DFT results

crystal  space group  system  method  remark  result  lab value
KAg$_{3}$Se$_{2}$  No. 164  -  PET-MAD-S 1.6 (machine-learned potential)  -  arithmetic mean of the Voigt and Reuss shear moduli 8.56 GPa; isotropic Young's modulus in the Voigt–Reuss–Hill (VRH) scheme 21.76 GPa; stiffness matrix element C11 33.43 GPa; stiffness matrix element C12 15.09 GPa; stiffness matrix element C13 11.05 GPa; stiffness matrix element C33 15.38 GPa  -
Sc$_{4}$In$_{2}$CN  No. 164  -  AM05  doubtful: it includes the strain energy of another functional's geometry  ΔE$_{f}$ -0.90 eV/atom  -
LiMgH$_{3}$  No. 161  -  LDA  -  calculated direct band gap 4.011 eV  -
HfPd$_{2}$In  No. 225  -  HISS  without LO-TO splitting  highest Γ-point phonon frequency 156 cm^-1  -
KLi$_{2}$BN$_{2}$  No. 139  -  PET-OMAD-S+D3(BJ) (machine-learned potential)  -  V/N 11.0 A^3/atom  -
fergusonite LaNbO4  C2/c  -  HSE06  -  calculated electronic band gap 5.35 eV  band gap = 4.35 eV (monoclinic fergusonite, powder, UV-vis diffuse reflectance)
VAu  No. 51  -  HSE06  -  ΔE$_{f}$ 0.06 eV/atom  -
GaN  Cmc21  -  PBEsol  -  stiffness matrix element C44 91.77 GPa; Poisson's ratio (Voigt–Reuss–Hill average) 0.260; polycrystalline P-wave velocity 7.369 km/s; v$_{t}$ (polycrystal) 4.200 km/s; Debye temperature from elastic constants 618.2 K  GaN (P63mc): Poisson's ratio = 0.18 (single crystal, 298 K), transverse speed of sound = 4.444 km/s (single crystal, average of measured single-crystal elastic constants); GaN (wurtzite, P63mc): longitudinal speed of sound = 8 km/s, Debye temperature = 636 K (0 K, from elastic constants, derived from measured elastic constants)
NiSbSe  No. 31  -  r2SCAN  -  electron-phonon coupling constant λ 0.376; mean free path l$_{e}$ of conduction electrons at 300 K 6.651 nm  -
LiBaP  No. 129  -  HSE06  -  calculated density 3.973 g/cc; mean nearest-neighbour (NN) spacing 2.856 angstrom; lattice parameter a 4.537 angstrom; length of lattice vector c 7.118 angstrom; average distance from the P site to its 4 nearest neighbors 2.687 angstrom  -
Na$_{4}$BaBi$_{2}$  No. 166  -  SG4  -  K$_{0}$ 21 GPa  -
Ni$_{3}$Ag$_{2}$Bi  No. 187  -  HISS  -  calculated electronic band gap 0.00 eV  -
Al$_{2}$B$_{6}$N$_{5}$P$_{3}$  No. 156  -4.5% (0001) biaxial strain  TASK  -  calculated electronic band gap 0.00 eV  -
LaPd$_{2}$Ga  No. 166  -  HSE06  -  density of states within about 0.2 eV of the Fermi energy 0.436 states/eV per atom; mean Fermi velocity ⟨v$_{F}$⟩ 6.614 10⁵ m/s  -
IrNiCu$_{2}$  No. 99  -  HSE06  without LO-TO splitting  highest Γ-point phonon frequency 258 cm^-1  -
BaPdO$_{3}$  No. 194  -  DD-r²SCANH  -  calculated electronic band gap 3.54 eV  -
CaMg$_{2}$Sb$_{2}$  No. 164  -  PBEsol  -  V/N 27.9 A^3/atom  volume = 28.51 Å³/atom (diffraction)
LaPdGe$_{2}$Si  No. 107  ε$_{biax}$ = +2% in the (100) plane, all other strains zero  PBEsol  doubtful  energy relative to the unstrained structure 10.00 meV per atom  -
InAlO3  R3c  -  PBEsol  doubtful: two programs disagree under PBEsol  linear birefringence (e-ray index minus o-ray index) -0.066  -
In$_{3}$Ga$_{3}$As$_{2}$P$_{4}$  No. 25  -  PBEsol  -  polycrystalline P-wave velocity 4.969 km/s; v$_{t}$ (polycrystal) 2.779 km/s; Debye temperature from elastic constants 321.4 K  -
MnFeO$_{3}$  No. 146  -  WC  doubtful: it includes the strain energy of another functional's geometry  ΔE$_{f}$ -1.68 eV/atom  -
Ag$_{4}$CaP$_{2}$  No. 166  -  TM  -  calculated electronic band gap 0.00 eV  -
Cd5PbSSe5  R3  -  LDA  doubtful: it includes the strain energy of another functional's geometry  ΔE$_{f}$ -0.46 eV/atom  -
Y$_{3}$Ru$_{2}$Ni  No. 123  +2% (110) biaxial strain  PBEsol  -  V/N 19.2 A^3/atom  -
Y$_{2}$PtAu  No. 38  -  PBEsol  without LO-TO splitting  highest Γ-point phonon frequency 174 cm^-1  -
body-centered cubic SF$_{6}$  -  -  HSE06+D3  -  minimum optical phonon frequency ω$_{min}$ at the Γ point (imaginary modes negative) -37.29 cm^-1  -
Cs$_{2}$Cd$_{2}$SSe$_{2}$  No. 12  +2% (100) biaxial strain  r2SCAN  -  calculated direct band gap 1.798 eV  -
InSbCl6  P312  -  r²SCAN+D3(BJ)  -  V/N 28.5 A^3/atom  -
MoW$_{3}$O$_{12}$  No. 6  -  PET-MAD-S 1.6 (machine-learned potential)  -  minimum optical phonon frequency ω$_{min}$ at the Γ point (imaginary modes negative) -84.25 cm^-1  -
Ga$_{4}$NSbPAs  No. 82  -  r²SCANh  -  V/N 19.8 A^3/atom  -
In$_{2}$GaBSbP$_{3}$  No. 25  -  PET-OMAD-S (machine-learned potential)  -  V/N 21.9 A^3/atom  -
L12 Fe3Pt  Pm-3m  +2.4% biaxial strain in the (110) plane  MACE-MPA-0 (machine-learned potential)  -  energy relative to the unstrained structure 12.77 meV per atom; ⟨σ$_{∥}$⟩ (tension positive) 6.489 GPa  -